Pd8W in I4/mmm, No. 139; MACE-MPA-0 (machine-learned potential); average volume per atom: 15.4 A^3/atom
Mg5Zr4 in I4/mmm, +2% biaxial strain in the (110) plane; r²SCAN; average volume per atom: 23.2 A^3/atom
MnCdO3 in I4/mcm, No. 140; r²SCAN (remark: not the ground state); average volume per atom: 10.3 A^3/atom
Cd2SeTe in P3m1, No. 156, +3% equibiaxial strain in (11-20); PET-OMAD-S (machine-learned potential); average volume per atom: 32.0 A^3/atom
VNbAl2O8 in Pmma, No. 51; PBEsol; average volume per atom: 11.6 A^3/atom
NiCo5Ir in Cmmm, No. 65, +1% equibiaxial strain in (100); MACE-MPA-0 (machine-learned potential); average volume per atom: 11.6 A^3/atom
VGe2 in P6222, No. 180, -1% equibiaxial strain in (0001); r²SCAN; average volume per atom: 14.2 A^3/atom
GaAuS2 in I-42d, No. 122; PBEsol (remark: doubtful: two programs disagree under PBEsol); average volume per atom: 21.1 A^3/atom
Ga2Se2Te in I41md, No. 109, +1.5% equibiaxial strain in (001); LDA; average volume per atom: 28.1 A^3/atom [measured: unstrained Ga2Se2Te (I41md): volume 28.26 Å³/atom (diffraction)]
CoPt2Nb in P4/mmm, No. 123; PET-OMat-S (machine-learned potential); average volume per atom: 14.8 A^3/atom
ZnRuBa2O6 in Fm-3m, No. 225; r²SCAN+D3(BJ)-ATM (remark: not the ground state); average volume per atom: 13.0 A^3/atom
Ca2HfTiO6 in I4/m; PBEsol+U; average volume per atom: 12.1 A^3/atom
NiPt2Si in Fmmm, No. 69; r²SCAN; average volume per atom: 13.3 A^3/atom
Y2ScGaN4 in Pmmm; HSE06; average volume per atom: 12.7 A^3/atom
Pd8Ge2Bi in C2/m; SevenNet-0 (machine-learned potential); average volume per atom: 16.6 A^3/atom
YClAt2 in R3m; HSE06+D3; average volume per atom: 36.7 A^3/atom
Ni3Co3VMn in Amm2, No. 38; PET-OMat-S (machine-learned potential); average volume per atom: 11.1 A^3/atom
Ga2Ag5 in P-1, No. 2; PET-OMat-S (machine-learned potential); average volume per atom: 17.6 A^3/atom
Pb2CN2Cl2 in C2/m, No. 12; r²SCAN; average volume per atom: 21.5 A^3/atom
MnNi5 in P-62m, -0.75% biaxial strain in the (0001) plane; MACE-MPA-0 (machine-learned potential); average volume per atom: 11.1 A^3/atom
PdMn2Hf3 in P4/mmm, No. 123, -2% equibiaxial strain in (110); r²SCAN; average volume per atom: 15.9 A^3/atom
TiZr2Se3Te3 in P3m1, No. 156, external pressure of 1.5 GPa; r²SCAN+D3(BJ); average volume per atom: 25.8 A^3/atom
AuCu3-type Sn3Y in Pm-3m, No. 221; HSE06; average volume per atom: 25.8 A^3/atom
IrSi in P21/c, No. 14, +2.4% equibiaxial strain in (001); PBEsol; average volume per atom: 13.9 A^3/atom [measured: unstrained IrSi (Pnma): volume 13.99 Å³/atom (diffraction)]
NaSrSnNbO6 in F-43m; HSE06; average volume per atom: 12.8 A^3/atom
Nb3ZrSi2 in Fmm2, No. 42; PBEsol; average volume per atom: 16.6 A^3/atom
Ti3La4O12 in R-3, No. 148, external pressure of 6 GPa; r²SCAN; average volume per atom: 11.9 A^3/atom [measured: Ti3La4O12 (R-3) at ambient pressure: volume 12.33 Å³/atom (diffraction)]
Au3Zr in Pmmn, No. 59, +1.5% equibiaxial strain in (010); EAM (force field) (remark: doubtful: it relaxed to a cell whose proportions differ from the given one's by over 8%); average volume per atom: 19.4 A^3/atom
Hf2ZrNi4Ge2Si2 in Immm; r²SCAN+rVV10; average volume per atom: 14.2 A^3/atom
CoMo2Ti in Imm2, No. 44, FM configuration; PBEsol; average volume per atom: 14.1 A^3/atom
Ge7C3 in Cm; r²SCAN; average volume per atom: 16.0 A^3/atom
KLiNb2Se6 in R3; PBEsol; average volume per atom: 28.4 A^3/atom